First-principles data

SrCdSn$_{2}$O$_{6}$ (R3); r²SCAN; transverse elastic wave velocity in the polycrystal: 2.816 km/s; Θ$_{D}$ (elastic): 391.0 K
CsAuSe$_{2}$O$_{8}$ (P-1); PBEsol; cell volume per atom: 17.9 Å³/atom
Na$_{2}$ScAsS$_{4}$ (P2/m); r2SCAN+D3(BJ)-ATM; formation energy: -1.40 eV per atom
LuGeNO2 (Imma); PBEsol; formation energy: -1.82 eV per atom
Ba$_{2}$MnCo$_{3}$Sb$_{4}$ (C222); SCAN+rVV10 (remark: doubtful: it includes the strain energy of another functional's geometry); formation energy: -0.41 eV per atom
Nb$_{5}$VMo$_{2}$ (C2); r²SCAN; DOS within ~0.4 eV of E$_{F}$: 1.010 states/eV per atom; G$_{H}$: 39.28 GPa; Hill-averaged Young's modulus: 110.5 GPa; maximum phonon frequency at Γ (simulation cell): 243.2 1/cm; mixing energy relative to V$_{3}$Mo and Nb$_{3}$Mo in the Immm structure: 24.48 meV per atom; VRH Poisson's ratio: 0.406
LiScPb$_{2}$O$_{6}$ (R3), [11-20] axis strained uniaxially by -0.8%; MACE-MPA-0 (machine-learned potential); strain-induced change in total energy: 0.348 meV per atom; uniaxial stress σ (positive in tension): -1.056 GPa
nickel monoaluminide (Pmmn); r²SCAN; cell volume per atom: 12.2 Å³/atom; vs experiment: NiAl (Pm-3m): volume 11.96 Å³/atom (diffraction)
SrZrAu$_{2}$Zn$_{2}$ (P-3m1); r²SCAN; cell volume per atom: 21.6 Å³/atom
ordered Mg$_{2}$Si$_{0.5}$Ge$_{0.5}$O$_{4}$ (F-43m); HSE06 (remark: doubtful: it includes the strain energy of another functional's geometry); mixing energy relative to Mg$_{2}$SiO$_{4}$ and Mg$_{2}$GeO$_{4}$ in the Fd-3m structure: 4.385 meV per atom
CaMg$_{3}$Rh$_{4}$N$_{4}$ (I4/mmm); PBEsol; cell volume per atom: 13.0 Å³/atom
Zr$_{3}$Au$_{2}$Cd (P4/mmm); OFR2; formation energy: -0.39 eV per atom
RbNaGe2H6 (Pm); SCAN0; calculated band gap E$_{g}$: 3.81 eV
MgIn3O (Pm-3m), on the lattice of MgY3O; r²SCAN; DOS within ~0.2 eV of E$_{F}$: 0.407 states/eV per atom
La$_{2}$Ag$_{2}$Al (Immm); LDA; DOS within ~0.2 eV of E$_{F}$: 1.020 states/eV per atom
Li2InGaTe4 (I-42m); OFR2; harmonic average of the effective mass of holes over crystal directions: 0.361 mₑ